First-principles data

Task: estimate the PBE+U result for Gd3Pt2Ga5Ge4 (space group Immm).
Answer: calculated k-mesh bandgap (can be wider than the actual bandgap, values under 0.1 eV given as 0) 0.00 eV

Q: What does DFT-PBEsol give for C1 Cr1 Si1 V1 (space group R3m)?
A: The mean density of states in a window of roughly ±0.2 eV centred on EF is 1.081 states/eV per atom, the Fermi velocity averaged over the Fermi surface is 2.296 10⁵ m/s, the spin polarization P close to the Fermi level is -6.43 % and the largest local spin magnetic moment μ_spin is 0.268 Bohr magnetons.

Q: What does DFT-PBEsol give for alpha-B (space group R-3m) (+1.5% uniaxial strain along [1-100]) (remark: without LO-TO splitting)?
A: The ω_max(Γ) is 1178 cm^-1.

Q: What does DFT-PBEsol give for AgAlS2 (space group Pm)?
A: The density is 4.332 g/cm3, the mean nearest-neighbor separation is 2.384 Å, the cell parameter a is 6.580 Å, the cell length b is 6.964 Å, the lattice parameter c is 6.659 Å and the cell angle beta (conventional cell) is 90.79 degrees.
In experiments on AgAlS2 (chalcopyrite, I-42d), the density is 3.94 g/cm³.

Task: estimate the SevenNet-0 (machine-learned potential) result for Ni1 Si1 Ta1 (space group F-43m).
Answer: bulk modulus B 159 GPa

Q: What does DFT-PBE give for Cd1 Mg1 S1 Se1 (space group P3m1) ((10-10) in-plane biaxial strain of -1.6%)?
A: The atomic volume is 25.9 Å3/atom.

Task: estimate the DFT (r2SCAN) result for I1 Mn1 Sb1 Se2 (space group C2/m) (alternating spin-up and spin-down (001) planes).
Answer: atomic volume 27.8 Å3/atom
As measured, I1 Mn1 Sb1 Se2 (C2/m) has a volume of 27.15 Å³/atom (153 K, diffraction).

Task: estimate the DFT-PBE result for Sr2BiAsO6 (space group I4/m) (-3% biaxial strain in the (001) plane).
Answer: atomic volume 13.6 Å3/atom

Task: estimate the DFT-PBEsol result for Cd1 Mg2 O4 Zn1 (space group P4/mmm).
Answer: E_f -1.89 eV/atom

Task: estimate the PBE+D3(BJ) result for ordered MoSe1.5Te0.5 (space group P3m1) (ε = +2.4% along [11-20], all other strain components zero).
Answer: mean nearest-neighbor separation 2.561 Å, d_min(Mo–first shell) 2.528 Å and longest Mo–X distance (X = first-shell neighbor) 2.713 Å

Task: estimate the PET-OMat-S (machine-learned potential) result for O5 Ta1 V1 (space group C2/m) ((001) in-plane biaxial strain of -1%).
Answer: E_strained − E_unstrained 1.780 meV per atom and average in-plane stress (tensile positive) -1.669 GPa

Task: estimate the rSCAN result for Ca3La3Sn2 (space group Pmmm) (remark: doubtful: it includes the strain energy of another functional's geometry).
Answer: E_f -0.46 eV/atom

Task: estimate the hybrid DFT (HSE06) result for As1 Ga1 In2 N2 (space group P3m1).
Answer: calculated band gap 0.00 eV

Q: What does PBE+D3(BJ) give for AlB5N6 (space group P-62m) (-3% uniaxial strain along [1-100])?
A: The cell parameter a is 4.437 Å, the lattice parameter c is 6.440 Å, the density is 2.447 g/cm3, the mean nearest-neighbor separation is 1.464 Å, the d_min(B–first shell) is 1.389 Å and the longest B–X distance (X = first-shell neighbor) is 1.518 Å.

Q: What does RPBE give for BaCaHfTiO6 (space group F-43m)?
A: The E_f is -2.97 eV/atom.

Task: estimate the DFT (LDA) result for rock-salt ScSb (space group Fm-3m).
Answer: mean density of states in a window of roughly ±0.2 eV centred on EF 0.188 states/eV per atom and Fermi velocity averaged over the Fermi surface 6.947 10⁵ m/s